Computed values

crystal & symmetry & system & method & remark & volume [Å³ per atom] & expt. \\
\hline
Heusler ScPd$_{2}$Sn & Fm$\bar{3}$m & - & PET-OMAD-S (machine-learned potential) & - & 17.1 & volume = 17.19 Å³/atom (diffraction) \\
L21 TaCo$_{2}$Al & - & biaxial ε$_{∥}$ = -0.75%, (001) plane & r2SCAN & - & 12.9 & - \\
IrAl2 & Immm & - & r²SCAN-L & - & 14.1 & - \\
ZnGa$_{2}$SiP$_{4}$ & I$\bar{4}$2m & - & HSE06 & - & 19.7 & - \\
La$_{2}$InCuSi$_{2}$ & P$\bar{6}$m2 & - & r²SCAN+D4 & - & 23.4 & - \\
marcasite-type RuAs$_{2}$ & - & +2% [001] uniaxial strain & LDA & - & 16.5 & unstrained RuAs2 (Pnnm): volume = 16.61 Å³/atom (diffraction) \\
Sr$_{2}$LaYAg$_{2}$Se$_{6}$ & Cm & - & PBEsol & - & 26.0 & - \\
TiPt$_{5}$P & P4/mmm & - & vdW-DF-C09 & - & 15.1 & - \\
antiperovskite Sr$_{3}$SnO & - & - & HSE06 & - & 27.3 & - \\
PbN3Cl & P21/m & +0.8% uniaxial strain along [001] & r2SCAN & - & 17.2 & - \\
BaLaAu$_{2}$Sn$_{2}$ & C2/m & - & r2SCAN & doubtful: it relaxed to a cell whose proportions differ from the given one's by over 8% & 29.1 & - \\
Ti$_{3}$Ir$_{2}$Pt & P4/mmm & biaxial ε$_{∥}$ = +2.4%, (001) plane & PET-OMAD-S (machine-learned potential) & - & 15.1 & - \\